Computed values

crystal & space group & system & method & remark & result & measured \\
\hline
cubic Sc2Hg3Sb4 & P-43m, no. 215 & uniaxial strain ∥ [110]: +2.4% & DFT (PBEsol) & - & elastic strain energy 1.514 meV per atom; uniaxial stress (tension positive) 0.677 GPa & - \\
monoclinic VTeS & P2/m, no. 10 & treated as non-magnetic & HSE06+D3(BJ) & - & density of electronic states g(E) within roughly 0.4 eV on either side of the Fermi level 0.371 states/eV per atom; energy relative to the ferromagnetically initialized configuration 251.5 meV per V atom & - \\
Bi2OS2 & P4/nmm & at 2 GPa & vdW-DF-cx & - & theoretical E_g 0.8 eV & Bi2OS2 (tetragonal layered, CeOBiS2 type, P4/nmm) at ambient pressure: band gap 0.99 eV (powder, diffuse reflectance) \\
monoclinic Ba2La2Cu2Se3S3 & Pm, no. 6 & (001) plane strained biaxially by +1.5% & DFT (PBEsol) & - & average electron effective mass 0.62 m0 & - \\
tetragonal RhNi3Al4 & P4/mmm, no. 123 & - & N12-SX & - & theoretical E_g 0.0 eV & - \\
Ca4N2BrI & R-3m & - & PET-MAD-S 1.6 (machine-learned potential) & without LO-TO splitting & highest phonon wavenumber at q = 0 (without LO–TO splitting) 493 1/cm & - \\
tetragonal Ru4Au5 & I4/mmm, no. 139 & - & GAM & - & enthalpy of formation 0.4 eV atom⁻¹ & - \\
rhombohedral KAsSeTe & R3m, no. 160 & - & HSE06 hybrid DFT & - & theoretical E_g 1.3 eV & - \\
trigonal SrCaO2 & P-3m1, no. 164 & - & HSE06+BSE & - & binding energy E_bind of the lowest momentum-direct exciton 0.628 eV; n at 589 nm including e–h interaction 2.021 & - \\
orthorhombic Fe2Pt2Ni3 & Cmmm, no. 65 & - & r2SCAN meta-GGA & - & density of electronic states g(E) within roughly 0.2 eV on either side of the Fermi level 0.770 states/eV per atom; spin polarization near E_F -63.58 %; largest atomic spin magnetic moment 2.983 Bohr magnetons & - \\
Cd4SnSiO8 & P2/m & - & SevenNet-l3i5+D3(BJ) (machine-learned potential) & - & G_H 48.49 GPa; Hill Young's modulus E_H 131.9 GPa; Voigt-Reuss-Hill Poisson ratio ν_VRH 0.360; speed of sound (longitudinal, polycrystalline) 5.583 km/s; polycrystalline transverse sound velocity 2.609 km/s; Debye temperature derived from elastic moduli 381.3 K & - \\
Pt4PdNi5 & P4/mmm & - & r2SCAN meta-GGA & - & enthalpy of formation -0.1 eV atom⁻¹ & - \\
tetragonal Mg2Pt5P2 & P4/mmm, no. 123 & - & r2SCAN+rVV10 & - & cell volume per atom 15 Å3/atom & - \\
rhombohedral MgTiCl6 & R-3, no. 148 & - & PBEsol+DMFT & - & theoretical E_g 2.3 eV & - \\
orthorhombic CdH2F4 & Fddd, no. 70 & - & HSE06 hybrid DFT & - & enthalpy of formation -2.0 eV atom⁻¹ & - \\
orthorhombic VAu2 & Cmcm, no. 63 & under biaxial strain of -1.5% in the (001) plane, other dimensions fixed & PET-OMat-S (machine-learned potential) & doubtful & elastic strain energy 8.082 meV per atom; mean in-plane stress (negative in compression) -5.481 GPa & - \\
hexagonal InAl2C & P63/mmc, no. 194 & at p = 4 GPa & PBEsol+D3(BJ) & - & density of electronic states g(E) within roughly 0.2 eV on either side of the Fermi level 0.134 states/eV per atom & - \\
MgZnV2O6 & Amm2 & spins 120° spiral & PBEsol+U & - & net magnetization 0.0 μB per atom & - \\
Ti4Ag3 & I4/mmm & - & MACE-MPA-0 (machine-learned potential) & - & elastic stiffness constant C44 57.91 GPa; Voigt-Reuss-Hill Poisson ratio ν_VRH 0.351; speed of sound (longitudinal, polycrystalline) 4.882 km/s; polycrystalline transverse sound velocity 2.341 km/s; Debye temperature derived from elastic moduli 302.2 K & - \\
trigonal AlB2N2Sb & P3m1, no. 156 & - & PET-MAD-S 1.6 (machine-learned potential) & without LO-TO splitting & highest phonon wavenumber at q = 0 (without LO–TO splitting) 946 1/cm & - \\
tetragonal Sr2Ag4Si3 & I-4m2, no. 119 & - & LAK & - & theoretical E_g 0.0 eV & - \\
monoclinic Au2I4BrCl & Pm, no. 6 & - & BEEF-vdW & - & enthalpy of formation -0.2 eV atom⁻¹ & - \\
ZrRuSi & P-62m & +4.5% uniaxial strain along [11-20] & DFT (PBEsol) & - & cell volume per atom 16 Å3/atom & unstrained ZrRuSi (P-62m): volume 15.78 Å³/atom (diffraction) \\
Mg5CuIn & P4/mmm & - & r2SCAN meta-GGA & - & cell volume per atom 21 Å3/atom & - \\
Hf2Re3Fe & R-3m & on the lattice of Hf2Mn3Fe & PBEsol+DMFT & - & maximum long-time d-shell magnetic moment in the paramagnetic phase 0.739 Bohr magnetons; maximum equal-time d-shell moment 1.880 Bohr magnetons; mass enhancement factor 1.355 & - \\
tetragonal TaNi2Si2 & I4/mmm, no. 139 & - & SevenNet-l3i5 (machine-learned potential) & - & cell volume per atom 13 Å3/atom & - \\
monoclinic AlInTa2O8 & Cm, no. 8 & - & r2SCAN meta-GGA & doubtful & average electron effective mass 1.90 m0 & - \\
trigonal TiWS3Se & P3m1, no. 156 & - & DFT (PBEsol) & - & density of electronic states g(E) within roughly 0.4 eV on either side of the Fermi level 0.283 states/eV per atom & - \\
monoclinic NbIr2 & C2/m, no. 12 & at the lattice parameters of CrIr2 & AM05 & - & density of electronic states g(E) within roughly 0.2 eV on either side of the Fermi level 0.832 states/eV per atom & - \\
hexagonal MgAl2P2 & P63/mmc, no. 194 & - & MACE-MPA-0 (machine-learned potential) & - & enthalpy of formation -0.5 eV atom⁻¹ & - \\
orthorhombic BaLaAgS3 & Cmcm, no. 63 & - & DFT (PBEsol) & - & G_H 13.66 GPa; Hill Young's modulus E_H 37.56 GPa; Voigt-Reuss-Hill Poisson ratio ν_VRH 0.375; speed of sound (longitudinal, polycrystalline) 3.592 km/s; polycrystalline transverse sound velocity 1.606 km/s & - \\
Zr3Pd2PtIn3 & P-62m & - & DFT-LDA & - & density of electronic states g(E) within roughly 0.2 eV on either side of the Fermi level 0.460 states/eV per atom & - \\